Computed values

1. AlRhCaSi2 in I-4m2, no. 119: LAK near-Fermi-level density of states (DOS, window half-width ≈ 0.2 eV) 0.279 states/eV per atom
2. Al7Ag in Cmmm, no. 65, on the lattice of CuAl7: HISS computed band gap 0.00 eV
3. GeSiO4 in Cmmm, no. 65, at 3 GPa: HSE06+BSE n_BSE(589 nm) 1.921
4. TaW4N5 in P-6m2, no. 187: vdW-DF-C09 computed band gap 0.00 eV
5. PtNiSe4 in C2/m, on the lattice of PtNiS4: rVV10 (remark: without LO-TO splitting) maximum zone-center phonon frequency (no LO-TO splitting) 276 1/cm
6. SnCuO3 in Pmma, no. 51: PBEsol+DMFT highest long-lived on-site d-electron moment in the paramagnetic (PM) phase 0.923 μ_B, maximum short-time (τ = 0) d-shell moment 0.970 μ_B
7. Hf3Ba2S8 in C2/m, no. 12: MVS (remark: doubtful) electron effective mass 0.73 m₀
8. R-Nb2O5 in C2/m: DD-r²SCANH computed minimum direct band gap 5.138 eV; vs measured: Nb2O5 (orthorhombic T-phase, Pbam): band gap 3.42 eV (powder, UV-vis spectroscopy)
9. BaN2 in C2/c, no. 15: PET-MAD-S 1.6 (machine-learned potential) softest optical mode frequency at q = 0 (negative if unstable) 89.10 1/cm
10. WGe5C6 in C222, no. 21, at 12 GPa: HSE near-Fermi-level density of states (DOS, window half-width ≈ 0.4 eV) 0.263 states/eV per atom
11. Zn2Cu4SiGeS8 in Pm, no. 6: SevenNet-l3i5 (machine-learned potential) softest optical mode frequency at q = 0 (negative if unstable) 59.19 1/cm
12. CoRhReSi in F-43m, no. 216: HSE near-Fermi-level density of states (DOS, window half-width ≈ 0.2 eV) 0.230 states/eV per atom, spin polarisation near the Fermi level 85.72 %, VRH shear modulus G 65.37 GPa, E_Hill 179.4 GPa, c11 286.8 GPa, c12 206.8 GPa